compound	space group	system	functional	remark	result	experiment
rhombohedral lithium metaarsenate	R3̄c, no. 167	under biaxial strain of +1.5% in the (0001) plane, other dimensions fixed	DFT-PBEsol	-	electron effective mass m* 0.42 m₀	-
monoclinic Ag₂CuSn	P2₁/m, no. 11	under biaxial strain of -2.25% in the (010) plane, other dimensions fixed	DFT-r2SCAN	-	mean nearest-neighbor separation 2.718 Å; smallest first-neighbour distance of tin 2.662 Å; d_max from Sn to its first coordination shell 3.224 Å	-
hexagonal titanium dioxide	P6₂22, no. 180	-	DFT-PBEsol	-	electron effective mass m* 1.15 m₀	TiO2 (anatase, I41/amd): electron mass = 1 m_e (single crystal)
tetragonal Zn₂MnAs₂O₉	I4cm, no. 108	-	DFT-r2SCAN	-	maximum local spin moment 2.630 μB	-
GaAl2AsSb2	P3m1	+2% biaxial strain in the (11-20) plane, other dimensions held	DFT-PBE	-	strain energy 8.118 meV per atom; mean in-plane stress σ_∥ (positive = tensile) 2.300 GPa	-
tetragonal scandium tantalate	I4̄m2, no. 119	uniaxial strain ∥ [100]: -3%	GLLB-SC	doubtful	electron effective mass m* 0.66 m₀	-
Rb2PtC2	P-3m1	-	DFT-PBE	-	lowest optical-branch frequency at the BZ center (negative for an imaginary mode) 35.18 cm-1	-
TiSiC2	P63mc	-	DFT-PBEsol	without LO-TO splitting	top zone-centre optical mode 791 cm-1	-
AlYO3	P3m1	-	GW (G0W0@PBE)	-	theoretical band gap 4.50 eV	-
monoclinic GeSi₂	C2/m, no. 12	uniaxial strain ∥ [100]: +2.4%	DFT-PBEsol	-	volume per atom 21.3 Å3/atom	-
CoNiCu	P3m1	-2.4% uniaxial strain along [11-20]	DFT-PBE	-	density of states within about 0.2 eV of the Fermi energy 1.111 states/eV per atom; average v_F 2.927 10⁵ m/s; spin polarization ratio near the Fermi energy -68.94 %; maximum local spin moment 1.652 μB; strain energy 4.983 meV per atom; σ_uniaxial (tensile > 0) -6.007 GPa	-
rutile MnF2	P42/mnm	+3.6% biaxial strain in the (001) plane	HSE03	not the ground state	net magnetization 1.67 μ_B/atom	-
orthorhombic IrCoCu₂Al₄	Cmm2, no. 35	-	DFT-PBE	-	density of states within about 0.2 eV of the Fermi energy 0.094 states/eV per atom	-
quartz-type boron phosphate	-	(0001)-plane biaxial strain: +3%	AM05	-	theoretical minimum vertical band gap 7.098 eV	-
Ba3ZrHf2O9	P4/mmm	-	SevenNet-l3i5 (machine-learned potential)	-	K_0 155 GPa	-
rhombohedral sodium niobate	R3m, no. 160	-	GW (G0W0@PBE)	-	theoretical band gap 3.86 eV	NaNbO3 (Pbcm): band gap = 3.48 eV
orthorhombic In₂AlPAs₂	Imm2, no. 44	-	DFT-PBEsol	-	hole eff. mass (directional harmonic avg.) 0.113 m₀	-
Ag2InSn	P-6m2	-	PET-MAD-S 1.6 (machine-learned potential)	-	K_0 61 GPa	-
cubic ZrZn₃	Pm3̄m, no. 221	-	DFT-PBEsol	-	volume per atom 16.1 Å3/atom	-
tetragonal niobium arsenide	I4₁md, no. 109	uniaxially strained by +3.6% along [001], zero transverse strain	SevenNet-l3i5 (machine-learned potential)	-	lowest optical-branch frequency at the BZ center (negative for an imaginary mode) 120.2 cm-1	-
γ-indium monoselenide	-	(0001)-plane biaxial strain: +1%	DFT (LDA)	-	lowest optical-branch frequency at the BZ center (negative for an imaginary mode) 39.41 cm-1	-
chromium antimony trisulfide	-	two-dimensional structure, biaxial in-plane strain ε = +2.4%	DFT-PBEsol	-	net magnetization 0.60 μ_B/atom	-
trigonal MnFeCo	P3m1, no. 156	uniaxial strain ∥ [112̄0]: +2.4%	DFT-r2SCAN	-	density of states within about 0.2 eV of the Fermi energy 0.924 states/eV per atom; average v_F 2.969 10⁵ m/s; spin polarization ratio near the Fermi energy 16.88 %; maximum local spin moment 2.679 μB	-
monoclinic Sn₂Ge₂SSe₃	Pm, no. 6	uniaxial strain ∥ [100]: -1.2%	rev-vdW-DF2	-	strain energy 0.299 meV per atom; σ_uniaxial (tensile > 0) -0.283 GPa	-
monoclinic CSi₃	C2/m, no. 12	-	DFT-r2SCAN	-	volume per atom 14.8 Å3/atom	-
trigonal LaIn₂N₃	P3̄m1, no. 164	-	PET-OMAD-S (machine-learned potential)	-	volume per atom 14.2 Å3/atom	-
tetragonal Si₂CO₂	I4̄m2, no. 119	-	r²SCAN+rVV10	-	volume per atom 10.5 Å3/atom	-
magnesite (magnesium carbonate)	R3̄c, no. 167	-	r²SCAN+D3(BJ)-ATM	-	volume per atom 9.2 Å3/atom	volume = 9.29 Å³/atom (diffraction)
Zn4S3Se	P3m1	-	DFT-PBE	-	volume per atom 21.0 Å3/atom	-
YZnPb	Imma	-	DFT-PBEsol	-	density of states within about 0.2 eV of the Fermi energy 0.682 states/eV per atom	-
monoclinic GeSi₇	Cm, no. 8	at p = 1 GPa	GFN1-xTB (tight binding)	-	lowest optical-branch frequency at the BZ center (negative for an imaginary mode) 79.96 cm-1	-
zinc-blende cadmium selenide	-	-	TPSS	-	theoretical band gap 0.71 eV	band gap = 1.7 eV (zincblende, 300 K)